First-principles data

DFT (PBE) predicts that a 2D form of Nb3SnSe2S6 (remark: doubtful) has a density of states within about 0.2 eV of the Fermi energy of 0.398 states/eV per atom.

DFT (PBEsol) predicts that MgZn5S6 (magnesium zinc sulfide) (P3m1, #156) has a mean atomic volume of 19.7 Å^3/atom.

DFT (PBE) gives Al6P5As (P3m1) a mean atomic volume of 21.3 Å^3/atom.

PET-OMat-S (machine-learned potential) predicts that the Ru-Ni-Cu-Al compound RuNiCuAl3 (P4mm, #99) (remark: without LO-TO splitting) has a highest optical phonon frequency at Γ of 383 cm^-1.

GFN1-xTB (tight binding) gives SnSi5 (tin silicide) (P3m1, #156) a lowest zone-centre optic mode frequency (negative when imaginary) of 51.42 cm^-1.

DFT (PBE) predicts that ZrSi5N8 (Pm, #6) has a density of 3.491 g cm⁻³, an average nearest-neighbor distance of 1.761 Å, a unit-cell parameter a of 7.829 Å, a b of 3.004 Å, a lattice constant c of 7.881 Å and a conventional-cell β of 118.1 deg.

DFT (PBEsol) gives Pb2TiZrO6 (P4/mcc) a mean atomic volume of 13.0 Å^3/atom.

DFT (PBE) predicts that Mn3FeSi4 (manganese iron silicide) (R3, #146) (uniaxially strained by +2% along [0001], zero transverse strain) (remark: doubtful) has an energy relative to the unstrained structure of 5.279 meV atom⁻¹.

DFT (PBEsol) gives Sc3BiO6 (scandium bismuth oxide) (R32, #155) (R3 site ordering, fraction of unlike pairs = 38%) a density of 5.843 g cm⁻³, an average nearest-neighbor distance of 2.098 Å, a unit-cell parameter a of 5.501 Å and a lattice constant c of 28.62 Å.

TPSS predicts that B1 ScN (remark: doubtful) has a density of states within about 0.2 eV of the Fermi energy of 0.020 states/eV per atom.

DFT (PBEsol) predicts that Sc2O3 (scandium oxide) (R-3c, #167) (remark: without LO-TO splitting) has a highest optical phonon frequency at Γ of 638 cm^-1. As measured, Sc2O3 (Ia-3) has a highest zone-centre phonon of 669 cm⁻¹ (powder, Raman).

GFN1-xTB (tight binding) gives gray tin (Sn) a mean atomic volume of 34.4 Å^3/atom. Experiment gives it a volume of 34.19 Å³/atom (diffraction).